First-principles data

Crystal  Symmetry  System  Functional  Remark  Result  experiment
Ba₃Ta₂O₈  R3̄m  -  GGA-PBE  -  mean electron mass 0.43 m_e  -
TaRu3  Pm-3m  (111) surface, 6.7 Å film  GGA-PBEsol  -  density of states within about 0.2 eV of the Fermi level 1.207 states/eV per atom  -
AuCuSb  Pmm2  neutral Sb interstitial, 24-atom cell, from the pure elements  GGA-PBE  doubtful: it includes the strain energy of another functional's geometry  defect formation energy 3.86 eV  -
HfPtGe₂  Pmn2₁  (010) slab, 11.5 Å slab  r²SCAN  -  surface energy 1.38 J/m2  -
PtSSe  -  neutral S_Se center in a sheet, cell size N_atoms = 36  GGA-PBEsol  -  height between the outermost atoms 2.571 Å; mean outward shift of the defect site's first shell of neighbours -0.010 Å; largest shift of a host atom 0.039 Å  -
geikielite (MgTiO₃)  -  -  DFT-LDA  doubtful: it includes the strain energy of another functional's geometry  energy of formation -3.24 eV/atom  formation enthalpy -1570 kJ/mol (298 K, Kubaschewski's thermochemical tables)
Hf₂VC₃  C2/m  (100) slab, 20.3 Å slab  GGA-PBE  -  surface energy 1.45 J/m2  -
TiTaSi₄  F222  (110) slab, 4.2 Å slab  GGA-PBE  -  surface energy 1.93 J/m2  -